DFT results

FeNi2O4 in Fd-3m, +0.5% equibiaxial strain in (001) by MACE-MPA-0 (machine-learned potential) => V/N 10.5 A^3/atom
MnBiSbTe4, 2D sheet, in-plane εxx = εyy = +3.6% by HSE => largest on-site spin moment 4.481 μ_B
rock-salt CaSe by GW (G0W0 from PBE) => calculated minimum vertical band gap 4.593 eV; vs expt.: smallest direct gap = 4.9 eV (at an unstated temperature)
Zn2InAl3O8 in Cm, -3% equibiaxial strain in (100) by GGA-PBE => calculated VBM–CBM gap 2.15 eV
MgZn2Te3 in P3m1, pressure: 2 GPa by r²SCAN => calculated minimum vertical band gap 1.948 eV
CaMgW2S8 in I-4 by PET-OMAD-S (machine-learned potential) (remark: without LO-TO splitting) => highest Γ-point phonon frequency 465 cm-1
rutile TiO2 in P42/mnm, +0.75% equibiaxial strain in (001) by GGA-PBE => strain energy 0.970 meV atom⁻¹, mean in-plane stress σ∥ (positive = tensile) 2.445 GPa
In2GaPAs2 in P3m1 by PET-OMAD-S (machine-learned potential) (remark: without LO-TO splitting) => highest Γ-point phonon frequency 336 cm-1
In5AlN3As3 in Cm, +2.25% uniaxial strain along [010] by GGA-PBE => length of lattice vector a 14.68 angstrom, b-axis length 4.002 angstrom, c-axis length 8.823 angstrom, density 5.753 g/cm3, average nearest-neighbor distance 2.234 angstrom, shortest Al nearest-neighbour distance 1.898 angstrom
GaAl in R-3m, -1.5% biaxial strain in the (10-10) plane by GGA-PBEsol => V/N 16.6 A^3/atom
GaAlO3 in Cm by MACE-MPA-0+D3(BJ) (machine-learned potential) => V/N 10.1 A^3/atom
ZrTaC2 in Pmm2, -1% equibiaxial strain in (010) by GGA-PBE => electronic density of states near the Fermi level (within about 0.2 eV) 0.649 states/eV per atom, mean Fermi velocity ⟨vF⟩ 3.238 10⁵ m/s, strain energy 4.452 meV atom⁻¹, mean in-plane stress σ∥ (positive = tensile) -5.673 GPa
Al3GaO6 in R3 by PBE0@PBE => calculated minimum vertical band gap 7.098 eV; vs expt.: Al3GaO6 (alloy, R-3c): band gap = 7.88 eV (film, XPS energy-loss onset)
BeBi3PS4 in P-43m by GGA-PBE (remark: doubtful) => average ε∞ 19.79
Ba2SnTiO6 in Fm-3m, -2% equibiaxial strain in (001) by GGA-PBE => calculated VBM–CBM gap 2.86 eV
InGaSSe in P-6m2, +1.5% equibiaxial strain in (0001) by PBE+D3(BJ) => strain energy 3.263 meV atom⁻¹, mean in-plane stress σ∥ (positive = tensile) 1.345 GPa
InGaAl2Sb4 in P3m1, -3% equibiaxial strain in (0001) by GGA-PBEsol => length of lattice vector a 4.272 angstrom, c-axis length 14.71 angstrom, density 5.181 g/cm3, average nearest-neighbor distance 2.646 angstrom, shortest Sb nearest-neighbour distance 2.629 angstrom, distance from Sb to its farthest first-shell neighbor 2.799 angstrom
Ga2AlAs3 in Imm2 by GGA-PBE => calculated minimum vertical band gap 0.878 eV
ordered Ge1.5Si1.5N4 in Imm2, uniaxially strained by +1.5% along [100] by GLLB-SC => calculated minimum vertical band gap 3.705 eV
MgSnO2 in P4mm by LDA => calculated VBM–CBM gap 1.52 eV
Mg2CdZnO4 in R3m by SevenNet-l3i5 (machine-learned potential) => bulk elastic modulus 150 GPa
Zn4GeSiO8 in I-4, uniaxially strained by +2% along [110] by GGA-PBE (remark: doubtful) => reciprocal of the direction-averaged inverse hole effective mass 3.336 m₀
Al2SeTe2 in R-3m by LDA => electronic density of states near the Fermi level (within about 0.2 eV) 0.295 states/eV per atom
HfZr2TiO8 in C222, uniaxial [100] strain of -3%, laterally clamped by r²SCAN => strain energy 11.50 meV atom⁻¹, stress along the uniaxial loading direction (positive for tension) -8.851 GPa
1T-SnS2, [11-20], [0001] shear strain component = +1.5% by GW (G0W0 from PBE) => calculated minimum vertical band gap 2.495 eV; vs expt.: unstrained SnS2 (CdI2 type, P-3m1): smallest direct gap = 2.88 eV (single crystal, forbidden direct transitions, optical absorption)
MgBeZn2S4 in R3m, +2.4% uniaxial strain along [1-100], other dimensions held by PET-MAD-S 1.6 (machine-learned potential) => strain energy 3.858 meV atom⁻¹, stress along the uniaxial loading direction (positive for tension) 2.675 GPa
Hf3S2Se3Te in P3m1 by r2SCAN+D3(BJ) (remark: doubtful) => electronic density of states near the Fermi level (within about 0.2 eV) 0.108 states/eV per atom
Nb2WCN2 in P3m1, uniaxially strained by -0.8% along [0001] by GGA-PBE => V/N 10.8 A^3/atom
Mo3ReS8, 2D sheet, in-plane εxx = εyy = +2% by PET-OMat-S (machine-learned potential) => strain energy 10.28 meV atom⁻¹, mean in-plane stress (σxx + σyy)/2 (negative in compression) 2.724 N/m
CoAl3Cu2 in P4mm, pressure: 1.5 GPa by PET-OMat-S (machine-learned potential) => V/N 13.3 A^3/atom
high quartz (SiO2), uniaxially strained by +3% along [0001] by non-SCC DFTB (tight binding) => strain energy 3.653 meV atom⁻¹, stress along the uniaxial loading direction (positive for tension) 3.119 GPa
Rb2NiTe2 in Immm, +2% uniaxial strain along [010], other dimensions held by MACE-MPA-0 (machine-learned potential) => strain energy 1.388 meV atom⁻¹, stress along the uniaxial loading direction (positive for tension) 0.633 GPa